Computed values

r2SCAN predicts that MnSO3F (space group P2_1/c, #14) has a net spin moment of 0.67 μB per atom.

SevenNet-l3i5 (machine-learned potential) predicts that Al3Co2Rh (space group P-3m1, #164) has a formation energy from the elements of -0.78 eV/atom.

PBE predicts that NiMnP (space group P-62m, #189) (+1.6% biaxial strain in the (0001) plane) has an a-axis length of 5.952 Å, a c of 3.399 Å, a volumetric mass density of 6.908 g/cm³, an average distance from each atom to its closest neighbor of 2.284 Å, a minimum distance from Mn to its nearest neighbors of 2.364 Å and a largest Mn–ligand distance in the first coordination shell of 2.686 Å.

PET-MAD-S 1.6 (machine-learned potential) predicts that a sheet of Sc2Te3 has a lowest zone-center optical phonon frequency (negative if imaginary) of 47.14 cm⁻¹.

PBE predicts that NiCdSe2 (space group R3m, #160) (+0.8% biaxial strain in the (0001) plane) has an a-axis length of 4.111 Å, a c of 19.90 Å, a volumetric mass density of 5.627 g/cm³, an average distance from each atom to its closest neighbor of 2.443 Å, a minimum distance from Ni to its nearest neighbors of 2.358 Å and a largest Ni–ligand distance in the first coordination shell of 2.419 Å.

r2SCAN gives HfSi (space group Cmmm, #65) (on the lattice of TiSi) a DOS within ~0.2 eV of E_F of 0.297 states/eV per atom and an average band velocity magnitude at E_F of 7.298 10⁵ m/s.

When SiZrO4 (I41/amd) is measured, the volume is 10.99 Å³/atom (diffraction). SevenNet-l3i5 (machine-learned potential) predicts that SiZrO4 (space group I-4m2, #119) has an atomic volume of 11.9 Å^3/atom.

PET-OMat-S (machine-learned potential) gives ordered Hg0.5Cd0.5S0.5Te0.5 (space group R3m, #160) a single-crystal elastic constant C44 of 10.46 GPa.

PET-OMat-S (machine-learned potential) gives Ru8La3B6 (space group Fmmm, #69) (+5.4% shear strain between [100] and [001]) an E_strained − E_unstrained of 9.653 meV per atom and a shearing stress (τ) of 4.001 GPa.

PET-MAD-S 1.6 (machine-learned potential) predicts that AuLuGe (space group P6_3mc, #186) has a formation energy from the elements of -0.79 eV/atom.

Experiment gives CdCu2 (P63/mmc) a = 5, c = 16.17 Å (MgNi2 type). PBEsol predicts that CdCu2 (space group P6_3/mmc, #194) has an a-axis length of 4.969 Å, a c of 15.86 Å, a volumetric mass density of 9.383 g/cm³, an average distance from each atom to its closest neighbor of 2.585 Å, a minimum distance from Cu to its nearest neighbors of 2.448 Å and a largest Cu–ligand distance in the first coordination shell of 2.899 Å.

PET-MAD-S 1.6+D3(BJ) (machine-learned potential) predicts that HfNF (space group F-43m, #216) has a formation energy from the elements of -2.64 eV/atom.

PBEsol predicts that AgSn2 (space group P6/mmm) has a formation energy from the elements of 0.15 eV/atom.

CHGNet 0.3.0 (machine-learned potential) predicts that Ga2CaP2 (space group P6_3/mmc, #194) (+2.4% biaxial strain in the (0001) plane) has an E_strained − E_unstrained of 5.346 meV per atom and an average in-plane normal stress (+ tensile, − compressive) of 1.644 GPa.

r2SCAN+rVV10 gives YbCs3F6 (space group Fm-3m, #225) (remark: doubtful) a DOS within ~0.2 eV of E_F of 1.142 states/eV per atom.

LDA gives Cu10ScSr (space group P6/mmm, #191) (+3% uniaxial strain along [0001]) a DOS within ~0.4 eV of E_F of 0.494 states/eV per atom.

PBEsol predicts that W3C (space group Pnma, #62) (-1.6% biaxial strain in the (010) plane) has an atomic volume of 12.7 Å^3/atom.

PBE gives orthorhombic Mo2C (+3% biaxial strain in the (001) plane) an atomic volume of 12.9 Å^3/atom.

PET-OMat-S (machine-learned potential) gives ScZn2CuSe4 (space group I-42m, #121) a compression modulus of 57 GPa.

PBEsol predicts that WSiC2 (space group P3m1, #156) has a DOS within ~0.2 eV of E_F of 0.348 states/eV per atom.

In experiments on GaP (F-43m), the volume is 20.24 Å³/atom (diffraction). PET-OMAD-S (machine-learned potential) gives GaP an atomic volume of 20.1 Å^3/atom.

PBE gives Nb2Zr2HfN5 (space group R3m, #160) (+1% uniaxial strain along [0001]) a DOS within ~0.2 eV of E_F of 0.359 states/eV per atom, an E_strained − E_unstrained of 0.961 meV per atom and a σ (uniaxial, tension positive) of 2.891 GPa.

Measurements on TiO2 (P42/mnm) find a volume of 10.40 Å³/atom (diffraction). PBEsol predicts that TiO2 (space group P3_121, #152) has an atomic volume of 19.6 Å^3/atom.

LDA (VWN) predicts that NiSBr (space group Pmmn) has a DOS within ~0.2 eV of E_F of 0.562 states/eV per atom.

Experiment gives ScN (Fm-3m) a highest zone-centre phonon of 340.7 cm⁻¹ (film, spectroscopic ellipsometry). PET-OMat-S (machine-learned potential) predicts that cubic ScN (-1.5% biaxial strain in the (001) plane) (remark: without LO-TO splitting) has a highest-frequency Γ mode without LO–TO splitting of 324 cm⁻¹.

LDA predicts that NiCu (space group Pmma) (remark: doubtful) has a DOS within ~0.4 eV of E_F of 1.098 states/eV per atom.

PBE gives rock-salt LaAs (+4.5% biaxial strain in the (001) plane) (remark: doubtful) a DOS within ~0.2 eV of E_F of 0.073 states/eV per atom.

r2SCAN predicts that ordered HgS0.5Se0.25Te0.25 (space group P3m1, #156) has a lowest zone-center optical phonon frequency (negative if imaginary) of 14.01 cm⁻¹.

HSE06@PBE gives In3GaSe2S2 (space group P3m1) a calculated lowest direct bandgap of 1.244 eV.

optB88-vdW predicts that GaYN2 (space group R-3m, #166) has a calculated band gap of 1.60 eV.

rVV10 predicts that Ta2N (space group P6_3/mmc, #194) (on the lattice of Re2N) has a DOS within ~0.2 eV of E_F of 0.434 states/eV per atom.

r2SCAN predicts that Zr2NbO6 (space group P-3m1, #164) has an atomic volume of 10.8 Å^3/atom.